Calculated properties

We ran DFT-PBEsol on A15 Mo₃Si (Pm3̄n) and found that its V/N is 14.4 A^3/atom. Experimentally, Mo3Si (Pm-3n) has a volume of 14.64 Å³/atom (diffraction).
We ran Stillinger-Weber (force field) on zinc-blende CdTe (F-43m) (at 3 GPa) and found that its V/N is 31.4 A^3/atom. In the lab, CdTe (F-43m) at ambient pressure shows a volume of 34.01 Å³/atom (diffraction).
We ran DFT-PBE on zinc-blende CuBr (at 1 GPa) and found that its V/N is 23.0 A^3/atom. In the lab, CuBr (F-43m) at ambient pressure shows a volume of 23.03 Å³/atom (diffraction).
When rock-salt PbTe ((001) biaxial strain, ε = +2.25%) is calculated with PET-OMat-S (machine-learned potential), the V/N is 36.9 A^3/atom. Experimentally, unstrained PbTe (Fm-3m) has a volume of 33.90 Å³/atom (diffraction).
We ran DFT-PBE on L12 Ni3Ge (Pm-3m) (+1.6% uniaxial strain along [111]) and found that its V/N is 11.6 A^3/atom.
We ran PET-OMAD-S (machine-learned potential) on TiWRuCu (P4mm) and found that its V/N is 14.1 A^3/atom.
We ran DFT-PBEsol on TiTaCN (P4/mmm) and found that its V/N is 10.2 A^3/atom.
We ran DFT (LDA) on NaMgSb (P4/nmm) and found that its V/N is 25.7 A^3/atom. In the lab, it shows a volume of 27.57 Å³/atom (diffraction).
We ran SCAN on AgAl (P3̄m1) and found that its V/N is 16.4 A^3/atom. When AgAl (R-3m) is measured, the volume is 17.18 Å³/atom (diffraction).
We ran DFT-PBE on ZnSe and found that its V/N is 23.5 A^3/atom. As measured, it has a volume of 22.76 Å³/atom (diffraction).
When zinc-blende SiC (+2.4% axial strain in the [110] direction) is calculated with EDIP (force field), the V/N is 10.5 A^3/atom. Measurements on unstrained SiC (F-43m) find a volume of 10.35 Å³/atom (diffraction).
When A15 V₃Ir (Pm3̄n) is calculated with DFT (r2SCAN), the V/N is 13.4 A^3/atom. Measurements on it find a volume of 13.70 Å³/atom (diffraction).